DFT results

According to DFT-LDA, K5AuPSb (P6_3mc) has an energy of formation of -0.45 eV per atom.

According to GGA-PBEsol, In3Al3P4As2 (Cm) (under biaxial strain of +0.8% in the (010) plane) has a longest distance from P to its first shell of neighbours of 2.584 Å and a strain normal to the (010) plane of -0.564 %.

At the PET-OMat-S (machine-learned potential) level, IrBC (P6_3mc) (remark: without LO-TO splitting) shows a top optical phonon of 1083 cm⁻¹.

According to GGA-PBE, Ti2MoCN2 (Imm2) has a volume of 9.9 Å³ per atom.

At the PET-MAD-S 1.6 (machine-learned potential) level, Sn6S3Se2Te (P4/mmm) shows a lowest optical phonon at the zone centre (negative if imaginary) of -122.4 cm⁻¹.

At the Stillinger-Weber (force field) level, Cd6S5Se (Cm) (under biaxial strain of +2% in the (001) plane) shows a volume of 26.0 Å³ per atom.

At the DFT-LDA level, a nanosheet of In5GaSe6 (isotropic in-plane strain of +1.2%) shows an energy relative to the unstrained cell of 2.367 meV/atom and a mean in-plane stress, positive in tension of 0.913 N/m.

According to PET-OMAD-S (machine-learned potential), GaInPSb (Pmm2) (under biaxial strain of +2% in the (001) plane) (remark: without LO-TO splitting) has a top optical phonon of 291 cm⁻¹.

According to GGA-PBEsol, Pb2TiFeO6 (P4/mmm) has a theoretical band gap of 0.00 eV.

According to GGA-PBEsol, Pb2C (Imm2) (pressurized to 4 GPa) has a lattice constant a of 3.636 Å, a density of 10.38 g/cm³, a mean distance to the nearest neighbour of 2.388 Å and a mean distance from the C site to its 4 nearest neighbours of 2.281 Å.

At the PET-MAD-S 1.6+D3(BJ) (machine-learned potential) level, titanium tetrabromide (C2/c) (under biaxial strain of -1.2% in the (001) plane) shows an energy relative to the unstrained cell of 0.624 meV/atom and a mean in-plane stress, positive in tension of -0.299 GPa.

According to GGA-PBEsol, V2SiN2S2 (P-6m2) (remark: doubtful) has a shear modulus (Hill average) of 124.7 GPa, a Young's modulus (Hill average) of 310.6 GPa, an elastic constant C11 of 377.2 GPa, an elastic constant C12 of 179.4 GPa, an elastic constant C13 of 78.29 GPa and an elastic constant C33 of 407.6 GPa.

According to GGA-PBEsol, a nanosheet of TiVO4 (uniaxially strained in-plane by +1.5%, normal to a shortest lattice vector) has a net moment of 0.17 μB per atom.

According to GGA-PBE, SiGe (P-3m1) (in the unit cell of SiSn) has a lowest optical phonon at the zone centre (negative if imaginary) of 91.44 cm⁻¹.

According to GGA-PBEsol, YInGa2O6 (P-3m1) has a hole mass (harmonic mean over directions) of 2.011 m_e.

According to PW91, MnPtAgAl (F-43m) has a density of states within about 0.2 eV of the Fermi level of 0.455 states/eV per atom, a mean Fermi velocity of 6.341 10⁵ m/s, a spin polarisation near the Fermi level of -27.70 % and a largest spin moment on one atom of 3.706 μB.

At the GGA-PBE level, CoCu5Sn6 (R-3) (under biaxial strain of +1.5% in the (0001) plane) shows a theoretical band gap of 0.00 eV.

According to LAK, Ge2SbGaTe5 (P3m1) (under biaxial strain of -2.4% in the (0001) plane) (remark: doubtful) has a density of states within about 0.2 eV of the Fermi level of 0.320 states/eV per atom.

According to GGA-PBE, Fe7Ni (C2/m) (+1.6% uniaxial strain along [100]) has a volume of 11.8 Å³ per atom.

At the DFT-LDA level, AlSb (Cm) (started as Cm) (remark: doubtful) shows an energy relative to the P1 structure of -4.72 meV/atom.

According to SevenNet-0 (machine-learned potential), Rb2VPAs (Immm) has an energy of formation of -0.06 eV per atom.

Experimentally, unstrained InSb (F-43m) has a volume of 34.12 Å³/atom (diffraction). At the AM05 level, wurtzite indium antimonide (under biaxial strain of -2% in the (0001) plane) shows a volume of 34.4 Å³ per atom.

At the r2SCAN meta-GGA level, TiMo3N2 (Imm2) (shear strain of +1.5% between the [010] and [100] directions) shows a density of states within about 0.2 eV of the Fermi level of 0.340 states/eV per atom, an energy relative to the unstrained cell of 1.469 meV/atom and a shear stress of 2.656 GPa.

As measured, unstrained GaP (F-43m) has a highest zone-centre phonon of 366 cm⁻¹ (300 K, infrared reflectivity). According to CHGNet 0.3.0 (machine-learned potential), hexagonal gallium phosphide (under biaxial strain of +2% in the (10-10) plane, other dimensions fixed) (remark: without LO-TO splitting) has a top optical phonon of 207 cm⁻¹.

According to GGA-PBE, CdZn3Te4 (Amm2) (+2.4% axial strain in the [001] direction) has an energy relative to the unstrained cell of 1.921 meV/atom and a uniaxial stress, positive in tension of 0.879 GPa.

At the PBE+U level, Rb2V2Al2O7 (P1) shows an energy of formation of -2.55 eV per atom.

According to DFT-LDA, triiron silicide (Pm-3n) (remark: doubtful) has a density of states within about 0.2 eV of the Fermi level of 0.911 states/eV per atom.

At the GGA-PBE level, MgCd2ZnTe4 (Cm) (+1% axial strain in the [001] direction) shows a volume of 34.2 Å³ per atom.

At the GGA-PBEsol level, Pb2ZrRuO6 (Fm-3m) shows a volume of 13.0 Å³ per atom.

According to PET-OMAD-S (machine-learned potential), SiSH2 (P4/mmm) (remark: without LO-TO splitting) has a top optical phonon of 1343 cm⁻¹.

According to r2SCAN meta-GGA, ScYAl2O6 (Imm2) (remark: without LO-TO splitting) has a top optical phonon of 777 cm⁻¹.

At the WC level, Sr2TiNbO6 (P4/mmm) shows a density of states within about 0.2 eV of the Fermi level of 0.210 states/eV per atom.